FeCoNi2B2 [Fmm2] (-1.2% uniaxial strain along [010]) was studied in SevenNet-l3i5 (machine-learned potential), where its mean atomic volume equals 8.8 A^3/atom.

TaNb3Si2C6 [P3m1] was studied in PBE, where its mean atomic volume equals 13.0 A^3/atom.

Within PW91, CuInTe2 [I-42d] is found to have a mean atomic volume of 31.0 A^3/atom. As measured, CuInTe2 (I-42d) has a volume of 29.33 Å³/atom (diffraction).

Within PBEsol, ordered Hf0.25Ti0.75Si [Pmmm] (-1.5% strain applied along the [001] axis) is found to have a mean atomic volume of 14.8 A^3/atom.

Ti3Hg [Pm-3m] was studied in PET-OMat-S (machine-learned potential), where its mean atomic volume equals 17.7 A^3/atom. Experiment gives it a volume of 18.07 Å³/atom (diffraction).

rock-salt InP was studied in LDA, where its mean atomic volume equals 20.0 A^3/atom. In the lab, InP (F-43m) shows a volume of 25.27 Å³/atom (diffraction).

IrCu3 [I4/mmm] was studied in PBE, where its mean atomic volume equals 12.7 A^3/atom.

GeSb2SeTe3 [Imm2] was studied in PET-OMat-S (machine-learned potential), where its mean atomic volume equals 31.9 A^3/atom.